Simulation summary

With r2SCAN+rVV10, we obtain for ordered LiZnIn0.5Ga2.5As4 (Pmm2, No. 25) (temperature: 300) a maximum directional lattice thermal conductivity at 300 K from the Boltzmann transport equation with r2SCAN of 13.40 W m-1 K-1, a Tr(κL)/3 of the isotopically pure material at 300 K (BTE, r2SCAN functional) of 11.09 W m-1 K-1, a proportion of heat-carrying phonon scattering due to four-phonon interactions in an r2SCAN BTE calculation at 300 K of 7.6 %, a MFP below which phonons contribute 50% of κ_lat at 300 K (r²SCAN, BTE) of 97.6 nm, a lattice thermal conductivity κa at 300 K from r2SCAN BTE calculations of 12.61 W m-1 K-1 and a b-axis κl at T = 300 K obtained by solving the BTE with the r²SCAN functional of 13.40 W m-1 K-1. Calculations on CaO2 (C2/c) with r2SCAN+rVV10 yield a heat of formation of -2.2 eV atom⁻¹. Experimentally, CaO2 (I4/mmm) has a formation enthalpy of -661 kJ/mol (298 K). Calculations on Ag2 Be1 Sn1 Te4 (I-4, No. 82) with r²SCAN yield a cell volume per atom of 30 Å³/atom. Calculations on Li1 S7 Zr4 (P-3m1, No. 164) with r2SCAN+rVV10 yield a B0 of 49 GPa. With a learned potential, harmonic, on a structure that the potential relaxed and DFT didn't, we obtain for Fe2 Gd1 Na1 O12 Ti4 (P42mc, No. 105) a lowest zone-center optical phonon frequency (MLIP, imaginary shown as negative) of 80 cm⁻¹, a highest Γ-point phonon frequency without LO-TO splitting (machine-learning potential) of 809 cm⁻¹, a lowest cell-doubling zone-boundary phonon frequency (MLIP, imaginary modes shown as negative) of 71 cm⁻¹, an imaginary soft-mode frequency from an ML potential (most negative value, 0 if none) of 0 cm⁻¹, a maximum phonon frequency (machine-learning potential) of 830 cm⁻¹ and a MLIP-predicted mean phonon wavenumber of 354 cm⁻¹. Calculations on Bi3 Se4 (R-3m, No. 166) with vdW-DF3-opt2 yield a heat of formation of -0.3 eV atom⁻¹. In experiments on it, the formation enthalpy is -204.5 kJ/mol (powder, 298 K, EMF of concentration cells). Calculations on F2 Mg3 O10 S6 Si4 W3 (P-1, No. 2) with DD-r2SCANH with spin-orbit coupling yield a calculated VBM–CBM gap of 2.5 eV. With r2SCAN+rVV10, we obtain for NiAs-type MgPo (P63/mmc) a heat of formation of -0.7 eV atom⁻¹. Calculations on Er1 Hg2 In1 (Fm-3m, No. 225) with r²SCAN yield a modulus of rigidity (G) of 19.4 GPa and a Young's modulus E of 53.3 GPa. With r²SCAN, we obtain for NaTaS2 (P-6m2) a heat of formation of -1.4 eV atom⁻¹. With r²SCAN, we obtain for B15 Ta16 (Imm2, No. 44) (remark: the magnetic order is undecided) a net magnetization of 0.0 Bohr magnetons per atom. Calculations on Li2AlNbO4 (P63/mmc) with r²SCAN yield a heat of formation of -2.8 eV atom⁻¹.